Within DFT-HSE06, Co2C (space group Pnnm) is found to have a computed band-gap energy of 0.00 eV.
Ni7Co2 (space group P-31m) was studied in DFT-PBEsol, where its cell volume per atom equals 10.4 Å3/atom.
K2AuI3Br2 (space group P-1) was studied in DFT-PBEsol, where its enthalpy of mixing ΔH_mix from the C2/m end members K2AuI5 and K2AuBr5 equals 0.123 meV atom⁻¹.
Within PET-OMat-S (machine-learned potential), the Fe3La2 (10-10) surface (space group P-3m1) (10.5 Å thick film) is found to have a surface energy σ of 1.11 J/m2.
the Sr2RaF6 (100) surface (space group I4/mmm) (6.3 Å thick film) was studied in DFT-HSE06, where its surface energy σ equals 0.49 J/m2.
Ir2Ti3Ge3 (space group P-62m) was studied in DFT (LDA), where its density of states N(E) averaged over approximately E_F ± 0.2 eV equals 0.744 states/eV per atom.
Al substituting for Ga in Ga4GeSb2Te (space group I-42m) (1 in 16) was studied in DFT-PBEsol, where its energy of substitution equals 0.02 eV.
The (110) surface of InSb-IV (space group Cmcm) (13.0 Å film) was studied in MS1 (remark: doubtful), where its density of states N(E) averaged over approximately E_F ± 0.2 eV equals 0.486 states/eV per atom.
the CoTa (10-10) surface (space group P63/mmc) (12.9 Å thick film) was studied in DFT-PBEsol, where its density of states N(E) averaged over approximately E_F ± 0.2 eV equals 1.290 states/eV per atom.
Neutral antisite Ta on the Hf sublattice in TaHfSSe3 (space group P3m1) (supercell size: 24 atoms, reference: pure elements) was studied in HSE06+D3(BJ) (remark: doubtful: it includes the strain energy of another functional's geometry), where its defect formation energy equals 2.06 eV.
Within PET-OMAD-S (machine-learned potential), a neutral Cu-on-Ga antisite in Cu9ZnGa2 (space group P4/mmm) (48-atom cell, from the pure elements) is found to have a defect formation energy of 0.47 eV.
Within DFT-r2SCAN, BaCo2B2 (space group I4/mmm) is found to have a density of states N(E) averaged over approximately E_F ± 0.4 eV of 0.379 states/eV per atom.
Neutral antisite Se on the W sublattice in WSSe (space group Pnnm) (24-atom host supercell) was studied in HSE06+D3(BJ), where its computed width of the largest electronic gap close to E_F equals 0.529 eV and its computed energy gap between occupied and unoccupied states equals 0.332 eV. When WSSe (P3m1) is measured, the optical gap is 1.9 eV (film, 1 layer, 0 K, photoluminescence).
Within optB88-vdW, Lu substituting for La in delafossite CuLaO2 (space group R-3m) (1 of 8 replaced) (remark: doubtful: it includes the strain energy of another functional's geometry) is found to have an energy of substitution of 0.16 eV.
Within PET-MAD-S 1.6 (machine-learned potential), LiCu8 (space group C2/m) is found to have a cell volume per atom of 11.5 Å3/atom.
A sheet of Re2SSeTe2 (space group P-1) (1 layer) was studied in optB88-vdW, where its E_vac − E_CBM equals 4.02 eV.
A slab model of the (11-20) surface of Bi2AuAs (about 10 Å thick, orientation given in the ordered crystal's axes, with copper in place of the outermost gold) was studied in DFT-PBEsol, where its work function equals 4.31 eV.
Within MACE-MPA-0 (machine-learned potential), MoReNb4 (space group P2/m) is found to have a cell volume per atom of 17.1 Å3/atom.
Within DFT (LDA), Cd substituting for Ga in GaAg3Ca3 (space group P-1) (1 of 4 replaced) (remark: doubtful: it includes the strain energy of another functional's geometry) is found to have an energy of substitution of 0.32 eV.
Within DFT-r2SCAN, S substituting for N (next to 4 Al, 1 Mo and 1 Zr) in MoAlZrN3 (space group I4mm) (S doping level: 16.7%) is found to have a density of states N(E) averaged over approximately E_F ± 0.4 eV of 0.342 states/eV per atom.
Within DFT-r2SCAN, CdCeCsSe3 (space group Cmcm) is found to have a largest atomic spin magnetic moment of 1.020 μ_B.
Within DFT-r2SCAN, Ir5V3 (space group Amm2) is found to have a lattice parameter a of 4.331 Å, a lattice parameter b of 5.433 Å, a lattice constant c of 9.328 Å, a density of 16.86 g/cc, an average nearest-neighbor distance of 2.640 Å and an average nearest-neighbor distance around V (CN = 12) of 2.685 Å.
Within DFT-PBEsol, Se substituting for Cl in Sb4O5Cl2 (space group P21/c) (1 of 8 replaced) is found to have an energy of substitution of 2.32 eV.
CoLaSrH6 (space group F-43m) was studied in DFT-PBEsol, where its bulk modulus B_0 equals 67 GPa.